DFT results

Sm2O3 [C2/m] by vdW-DF3-opt2 => volume per atom 14.9 Å³/atom; vs measured: volume = 14.97 Å³/atom (diffraction)
rhombohedral potassium iodate by HSE06+D3 (remark: of the electrons alone, at long wavelengths) => refractive index (RI) 1.84, n_max − n_min 0.145; vs measured: KIO3 (triclinic, P1): refractive index = 1.832 (single crystal, at 500 nm, greatest principal value)
Heusler Fe2SnV by BEEF-vdW (remark: in its own antiferromagnetic order) => magnetic moment 0.00 μB per atom
TbMnO3 [Pnma] by HSE06+D3 (remark: 4f levels left out) => calculated min. direct gap 3.01 eV; vs measured: smallest direct gap = 1.7 eV (single crystal, 295 K, ellipsometry)